Calculated properties

Crystal  Space group  System  Functional  Remark  Result  measured
Tl3SbO3  R3m  -  DFT (PBE)  doubtful: the cell is unstable against strain in DFT  elastic tensor component C11 8.62 GPa; elastic tensor component C12 19.58 GPa; elastic tensor component C13 7.03 GPa; elastic tensor component C33 27.26 GPa; elastic tensor component C44 -6.41 GPa  -
sodium copper sulfide NaCuS  P4/nmm  -  DFT (r2SCAN)  -  mean atomic volume 16.7 A^3/atom  -
lithium hexafluorobismuthate (LiBiF6)  R-3  -  DFT-LDA  -  mean atomic volume 12.0 A^3/atom  volume = 13.55 Å³/atom (diffraction)
RbFePBr  Cc  -  DFT (PBEsol)  doubtful  enthalpy of formation -0.51 eV/atom  -
ZrF  R-3m  -  PBE+D3(BJ)  doubtful  near-Fermi-level density of states (DOS, window half-width ≈ 0.2 eV) 0.210 states/eV per atom  -
yttrium scandium aluminum nitride Y2ScAlN4  P2/m  -  DFT (PBEsol)  -  mean atomic volume 12.1 A^3/atom  -
Ta-V compound Ta3V  P2/m  +1.6% biaxial strain in the (001) plane, other dimensions held  PET-OMAD-S (machine-learned potential)  -  strain energy 9.285 meV atom⁻¹; mean in-plane normal stress in the tension-positive convention 5.409 GPa  -
hafnium niobium titanium carbide Hf2Nb2TiC5  I4mm  -  SCAN  -  mean atomic volume 11.4 A^3/atom  -
Hf3TiB4  Cmmm  -  DFT (PBEsol)  -  near-Fermi-level density of states (DOS, window half-width ≈ 0.2 eV) 0.531 states/eV per atom  -
cubic germanium telluride  -  -  DFT (PBE)  -  enthalpy of formation -0.08 eV/atom  GeTe (R3m): formation enthalpy = -7.8 kcal/mol (298 K)
barium strontium titanium oxide Ba2SrTi3O9  P-3m1  -3% uniaxial strain along [11-20]  DFT (PBE)  -  average transverse strain 0.729 %  -
tungsten niobium rhenium sulfide W2NbReS8  P3m1  -  rev-vdW-DF2  doubtful: it includes the strain energy of another functional's geometry  enthalpy of formation -0.86 eV/atom  -
lutetium scandium tantalum oxide LuScTa2O8  P2  -  DFT (PBEsol)  doubtful  hole effective mass m_h* harmonically averaged over directions 2.946 m_e  -
SnSi3  P3m1  +2.4% uniaxial strain along [1-100]  DFT (r2SCAN)  -  average transverse strain -0.445 %  -
Hf3Sn2Se6Te4  P3m1  -  PBE+D3(BJ)  -  crystallographic density D_x 7.217 g/cm³; mean distance to the closest neighbouring atom 2.764 Å; lattice constant a 3.830 Å; unit-cell parameter c 31.83 Å; average nearest-neighbor distance at the 6-coordinate Sn site 2.859 Å  -
barium calcium tungstate (Ba2CaWO6)  I4/m  -4.5% biaxial strain in the (110) plane, other dimensions held  DFT (PBEsol)  -  strain energy 68.16 meV atom⁻¹; mean in-plane normal stress in the tension-positive convention -18.55 GPa  -